First-principles data

Ca4MgGa3 in P4/mmm, No. 123, neutral gallium vacancy (site 3 of 3), 32-atom cell, from the pure elements by r2SCAN+SOC → defect formation enthalpy ΔH_f 1.0 eV
Cs2SrSn2S4 in C2/m, In substituting for Sn, 1 in 6 by r2SCAN meta-GGA → unit cell dimension a 17.95 angstrom, cell length b 4.099 angstrom, unit-cell parameter c 8.843 angstrom, avg. dopant–NN distance (3 neighbors) 2.619 angstrom, change in cell volume per atom -1.417 %
YPd2Ga, (100) film, about 7 Å thick, with Al for the outermost Ga by DFT-LDA → workfunction 4.3 eV
Ni3In7 in Im-3m, No. 229, neutral indium vacancy (4-fold site), 40-atom cell, Ni-rich by HSE06 hybrid DFT (remark: doubtful: it includes the strain energy of another functional's geometry) → defect formation enthalpy ΔH_f 1.9 eV
CrRh8(100) surface in I4/mmm, No. 139, 8.0 Å film by vdW-DF-C09 (remark: doubtful: it includes the strain energy of another functional's geometry) → surface energy σ 3.2 J/m²
Nb2VO6 in C2/m, No. 12 by HSE06 hybrid DFT → density ρ 4.912 g/cm³, average nearest-neighbor distance 1.876 angstrom, unit cell dimension a 9.859 angstrom, cell length b 3.719 angstrom, unit-cell parameter c 6.824 angstrom, lattice angle β of the conventional cell 116.0 deg
TiCu3O4(010) surface in Cm, No. 8, 4.4 Å film by HSE06 hybrid DFT → workfunction 5.4 eV
CsHfTe2 in R3m, No. 160 by DFT (PBEsol) → calculated E_gap 0.0 eV
ScZrGe4(010) surface in Amm2, No. 38, 5.7 Å film by PET-MAD-S 1.6 (machine-learned potential) → surface energy σ 1.7 J/m²
SrCuAs in I41md, No. 109, substitutional lutetium impurity at the strontium site, 1 in 10 by r2SCAN meta-GGA → unit cell dimension a 4.241 angstrom, unit-cell parameter c 14.57 angstrom, avg. dopant–NN distance (12 neighbors) 3.146 angstrom, change in cell volume per atom -2.172 %
Co2NiAgAl4 in Cmmm, (100) surface, 9.1 Å film by r2SCAN meta-GGA → surface energy σ 1.8 J/m²
LaScNi2Ga2(10-10) surface in P-3m1, No. 164, 14.7 Å film by r2SCAN+rVV10 (remark: doubtful: the cells may differ in a second way, such as a distortion that only some of them made, so their differences needn't come from the stated change) → workfunction 3.7 eV
W2MoAl3N6 in P3m1, neutral W vacancy (site 1 of 2), 48-atom cell, from the pure elements by PET-OMat-S (machine-learned potential) → defect formation enthalpy ΔH_f 1.7 eV
ScTi3(001) surface in Cmcm, No. 63, 7.0 Å film by TM (remark: doubtful: it includes the strain energy of another functional's geometry) → surface energy σ 2.1 J/m²
Pb7SnS8 in I4/mmm, No. 139, substitutional indium impurity at the lead site (site 1 of 2), 1 in 14 by DFT-LDA → calculated HOMO-LUMO energy gap ΔE_HL 0.000 eV
Ti2Ta2Zn(010) surface in Fmmm, No. 69, 8.7 Å film by DFT-LDA → calculated E_gap 0.0 eV
LaYPS in R3m, No. 160, neutral sulfur vacancy, 52-atom cell, from the pure elements by HSE06 hybrid DFT (remark: doubtful: it includes the strain energy of another functional's geometry) → defect formation enthalpy ΔH_f 4.8 eV
β-cristobalite silicon(IV) oxide in I-42d, No. 122 by rigid-ion Morse (force field) (remark: doubtful) → mean atomic volume 17 A^3/atom [measured: SiO2 (P3221): volume = 12.56 Å³/atom (diffraction)]
KNaGeO3 in Pna21, No. 33, neutral germanium vacancy, 48-atom cell by vdW-DF → net spin magnetic moment per cell 2 Bohr magnetons, maximum site-projected spin moment 0.921 Bohr magnetons
wurtzite-stannite Ag2HgSnS4, substitutional vanadium impurity at the tin site, 1 in 4 by HSE06 hybrid DFT → calculated widest DOS gap near the Fermi level E_F 1.392 eV, calculated HOMO-LUMO energy gap ΔE_HL 1.392 eV, net spin magnetic moment per cell 1 Bohr magnetons, maximum site-projected spin moment 1.039 Bohr magnetons [measured: undoped Ag2HgSnS4 (wurtzite-stannite, Pmn21): band gap = 1.32 eV]
TiSi4TaC6 in P3m1, No. 156, substitutional germanium impurity at the silicon site (site 1 of 4), 1 in 16 by r2SCAN+SOC (remark: doubtful: it includes the strain energy of another functional's geometry) → substitution energy 1.3 eV
tialite (dialuminium titanium pentaoxide), substitutional tungsten impurity at the titanium site, 1 in 6 by HSE06 hybrid DFT (remark: doubtful: it includes the strain energy of another functional's geometry) → substitution energy 5.3 eV
La6AlCrO2 in Fm-3m, No. 225 by WC → electronic density of states near the Fermi level (within about 0.4 eV) 0.917 states/eV per atom, spin polarization ratio near the Fermi energy 0.69 %, maximum site-projected spin moment 4.422 Bohr magnetons
TaPdCu4 in F-43m, No. 216, neutral palladium vacancy, 24-atom cell, from the pure elements by MS0 (remark: doubtful: it includes the strain energy of another functional's geometry) → defect formation enthalpy ΔH_f 3.4 eV